Computed values

iridium was studied in PBE, where its volume per atom equals 14.5 Å³/atom. Experimentally, it has a volume of 14.15 Å³/atom (diffraction).
PtGe4 (Ccce) was studied in rev-vdW-DF2, where its volume per atom equals 18.8 Å³/atom.